DFT results

| formula | space group | system | method | remark | result | measured |
|---|---|---|---|---|---|---|
| SnCu2Ag | No. 187 | - | GGA-PBEsol | - | enthalpy of formation 0.17 eV/atom | - |
| Sr2HgB2O6 | R-3m | - | MACE-MPA-0 (machine-learned potential) | - | elastic constant C44 8.01 GPa; VRH Poisson's ratio 0.394 | - |
| γ-aluminum hydride | - | - | HSE06@PBE | - | calculated bandgap energy 4.25 eV | AlH3 (R-3c): optical gap = 3.72 eV (powder, UV-vis diffuse reflectance absorption edge) |
| Al6NbTi | No. 12 | -1% (100) biaxial strain | rev-vdW-DF2 | - | average DOS within approximately ±0.2 eV of the Fermi level 0.313 states/eV per atom; energy relative to the unstrained structure 2.819 meV/atom; average in-plane normal stress (+ tensile, − compressive) -3.041 GPa | - |
| W2SeTe3 | - | nanosheet, in-plane εxx = εyy = +0.75% | GGA-PBEsol | doubtful | E_vac − E_CBM 4.49 eV | - |
| Ga2NP | P-4m2 | - | DFT-LDA | - | unit cell dimension a 3.493 Å; lattice constant c 4.917 Å; density 5.105 g/cm3; average nearest-neighbor distance 2.082 Å | - |
| Ni3PtSi4 | No. 146 | -4.5% (0001) biaxial strain | GGA-PBE | - | unit cell dimension a 6.265 Å; lattice constant c 8.537 Å; density 8.300 g/cm3; average nearest-neighbor distance 2.383 Å; min. Pt–1NN distance 2.440 Å; maximum first-shell bond length around platinum 2.908 Å | - |
| BaBr2 | Fm-3m | on the lattice of BaCl2 | GGA-PBE | - | lowest zone-center optical phonon frequency (negative if imaginary) 124.8 1/cm; direction-averaged optical dielectric constant 3.556; long-wavelength index of refraction (isotropic average) 1.886; extraordinary minus ordinary refractive index 0.000 | unstrained BaBr2 (Pnma): refractive index = 1.75 (at 589 nm, 298 K) |
| InScN2 | No. 123 | pressure: 3 GPa | GW (G0W0@PBEsol) | - | calculated minimum direct band gap 1.399 eV | - |
| B1 indium nitride | - | - | GFN1-xTB (tight binding) | - | atomic volume 14.3 A^3/atom | InN (P63mc): volume = 15.39 Å³/atom (diffraction) |
| Heusler SnMnNi2 | - | -0.75% (111) biaxial strain | GGA-PBEsol | - | net magnetization 0.99 Bohr magnetons per atom | unstrained SnMnNi2 (L2_1 Heusler, Fm-3m): saturation moment per atom = 1.05 μB |
| V2SbTe2 | No. 194 | - | PET-OMat-S (machine-learned potential) | doubtful: it includes the strain energy of another functional's geometry | enthalpy of formation -0.19 eV/atom | - |
| Ge2ZrNbO6 | P4/mmm | - | GGA-PBEsol | - | calculated bandgap energy 0.00 eV | - |
| potassium lutetium sulfide | No. 166 | - | GGA-PBEsol | - | electron effective mass m* 0.48 m0 | - |
| GaInTe3 | No. 12 | - | r2SCAN+D4 | - | calculated bandgap energy 0.00 eV | - |
| Fe3Rh3AsP2 | Pm | +2.25% uniaxial strain along [010], other dimensions held | GGA-PBE | - | net magnetization 0.69 Bohr magnetons per atom | - |